- tetragonal intermetallic WPtCu (#129): r²SCAN resistivity times mean free path, ρλ (along c) 26.16 10⁻¹⁶ Ω m²
- orthorhombic intermetallic NbAu2 (#63): r²SCAN density 15.53 g/cm³, mean distance to the nearest neighbour 2.850 Å, lattice constant a 8.590 Å, lattice constant b 5.028 Å, lattice constant c 4.822 Å, mean distance from the Au site to its 12 nearest neighbours 2.910 Å
- trigonal intermetallic NiCu2 (#164), +2.25% uniaxial deformation along [11-20]: OFR2 volume 11.0 Å³/atom
- TiNbCuAl5 (P4/mmm): HISS density of states within about 0.2 eV of the Fermi level 0.444 states/eV per atom
- monoclinic Zn2HfO4 (zinc hafnium oxide) (#12), (010) biaxial strain, ε = +1%: HSE calculated band gap 4.49 eV
- trigonal Y2S2Te (#164): r²SCAN volume 26.6 Å³/atom
- Ba2SH2 (P-3m1), at 8 GPa: r²SCAN (remark: without LO-TO splitting) highest zone-center phonon 883 cm-1
- TiZrSSe3 (P3m1), on the lattice of TiMoSSe3: rVV10 lowest optical phonon at the zone centre (negative if imaginary) 19.92 cm⁻¹
- hexagonal Hf4AsC2S (#187): GGA-PBEsol resistivity at 300 K 24.2 μΩ cm
- monoclinic intermetallic CoPtAl5 (#8): GGA-PBEsol lowest optical phonon at the zone centre (negative if imaginary) 66.04 cm⁻¹, electron-phonon coupling constant λ 0.316, electrons' mean free path at 300 K 9.823 nm
- orthorhombic intermetallic AgAuIn2 (#38): GGA-PBEsol lowest optical phonon at the zone centre (negative if imaginary) 46.24 cm⁻¹
- trigonal V6CN2 (#149), same cell size and shape as Ta6CN2: HSE calculated band gap 0.00 eV
- hcp Ru, +2% uniaxial deformation along [1-100]: EAM (force field) energy relative to the unstrained cell 5.576 meV/atom, uniaxial stress, positive in tension 5.630 GPa
- rhombohedral intermetallic PtAl4 (#166): r²SCAN density of states within about 0.2 eV of the Fermi level 0.364 states/eV per atom, Drude plasma energy (mean over directions) 7.978 eV, Drude plasma energy (in the basal plane) 7.746 eV, Drude plasma energy (along c) 8.421 eV, resistivity times mean free path, ρλ (mean over directions) 8.609 10⁻¹⁶ Ω m², resistivity times mean free path, ρλ (in the basal plane) 9.302 10⁻¹⁶ Ω m²
- Cd2AsBr (I-42d): HISS calculated smallest direct gap 1.794 eV, hole mass (harmonic mean over directions) 0.825 m_e, shear modulus (Hill average) 10.65 GPa, Young's modulus (Hill average) 28.97 GPa, elastic constant C11 39.16 GPa, elastic constant C12 30.65 GPa
- tetragonal Na2BaSiTe4 (#121), same cell size and shape as Na2BaSiSe4: HSE calculated band gap 1.42 eV
- orthorhombic MgZn3Se3Te (#38): PET-OMAD-S (machine-learned potential) volume 24.7 Å³/atom
- InGaY2N4 (R3m), +3.6% uniaxial strain along [11-20]: r2SCAN+D3(BJ) (remark: doubtful) mean electronic relative permittivity 6.931, long-wavelength refractive index (mean over directions) 2.633
- orthorhombic LuBr2I (#63): OFR2 hole mass (harmonic mean over directions) 1.079 m_e
- tetragonal intermetallic NbRh3In2 (#123): HSE elastic constant C33 270.6 GPa, elastic constant C44 97.56 GPa, Poisson's ratio (Hill average) 0.325, longitudinal speed of sound in a polycrystal 5.150 km/s, transverse speed of sound in a polycrystal 2.624 km/s, elastic Debye temperature 347.0 K
- triclinic intermetallic Ta4Zr (#2): r²SCAN lattice constant a 3.329 Å, lattice constant b 5.589 Å, lattice constant c 5.598 Å, density 14.26 g/cm³, mean distance to the nearest neighbour 2.871 Å, mean distance from Zr to its 8 nearest neighbours 3.004 Å
- monoclinic LaTaO4 (lanthanum tantalum oxide) (#15): r²SCAN (remark: without LO-TO splitting) highest zone-center phonon 803 cm-1 [measured: LaTaO4 (P21/c): highest zone-centre phonon 832 cm⁻¹ (polycrystal, 97.5% dense, infrared reflectivity fit)]
- CdIn2GeO6 (R-3): DFT-LDA formation energy -1.74 eV/atom
- Sn7C (Pm), +3.6% shear strain between [001] and [010]: SevenNet-l3i5 (machine-learned potential) lowest optical phonon at the zone centre (negative if imaginary) 29.64 cm⁻¹
- HfAuCuZn (F-43m): GGA-PBEsol bulk modulus 152 GPa
- InPO2S2 (P1): GGA-PBEsol lowest optical phonon at the zone centre (negative if imaginary) 84.73 cm⁻¹
- rhombohedral OsRu3Se8 (osmium ruthenium selenide) (#148): r²SCAN formation energy -0.46 eV/atom
- cubic intermetallic CdRhNiIn (#216): r2SCAN+rVV10 formation energy -0.21 eV/atom
- monoclinic SiGeO4 (#9): r2SCAN+D3(BJ) calculated band gap 5.39 eV
- cubic ZnTiF6 (zinc titanium fluoride) (#225), (001) biaxial strain, ε = -3%: HSE calculated band gap 6.47 eV
- monoclinic Sr2Au2Zn3Si3 (strontium gold zinc silicide) (#5): GGA-PBEsol volume 19.5 Å³/atom
- trigonal Ga6N5P (#157): GGA-PBEsol bulk modulus 161 GPa